First-principles data

vdW-DF-cx run on lithium azide (space group C2/m, No. 12) finished: volume = 11 A^3/atom
PBEsol, harmonic, on the crystal relaxed again in that run on zircon-type neodymium vanadate (remark: without LO-TO splitting) finished: maximum zone-center phonon frequency (no LO-TO splitting) = 885 1/cm [experiment: highest zone-centre phonon 871 cm⁻¹ (zircon, single crystal, 298 K, A1g, highest Raman-active mode)]
B3LYP run on Cs3Nb2AsSe11 (space group Cc, No. 9) finished: volume = 37 A^3/atom [experiment: volume 31.08 Å³/atom (diffraction)]
r²SCAN+rVV10 run on hauerite (MnS2) (space group Pa-3) finished: spin moment per Mn atom = 4.25 μB [experiment: ordered moment 5 μB (pyrite, for Mn)]
HSEsol run on CaTe2O5 (space group P21/c, No. 14) finished: computed Eg = 4.7 eV
PBE run on NaYbS2 (space group R-3m) finished: length of lattice vector a = 3.963 angstrom, c-axis lattice parameter = 19.888 angstrom [experiment: a = 3.901, c = 19.736 Å (293 K, diffraction)]
LAK run on C40 tantalum disilicide (space group P6422, No. 181) finished: length of lattice vector a = 4.803 angstrom, c-axis lattice parameter = 6.574 angstrom [experiment: a = 4.77, c = 6.55 Å (C40)]
HSEsol run on sodium trihydrogen selenite (space group P21/c, No. 14) finished: computed smallest valence-to-conduction band separation at the same k-point = 6.10 eV [experiment: optical gap 4.95 eV (α, single crystal, 293 K, optical absorption edge)]
rVV10 run on B2 ZrIr finished: length of lattice vector a = 3.334 angstrom [experiment: a = 3.318 Å (B2)]
BEEF-vdW run on HoPt3 (space group Pm-3m, No. 221) finished: volume = 18 A^3/atom [experiment: volume 16.71 Å³/atom (diffraction)]
vdW-DF2 run on NaAsSe2 (space group Pbca) finished: formation energy = -0.6 eV atom⁻¹
HSE06 run on wolframite-type MnMoO4 (space group P2/c) finished: computed smallest valence-to-conduction band separation at the same k-point = 2.94 eV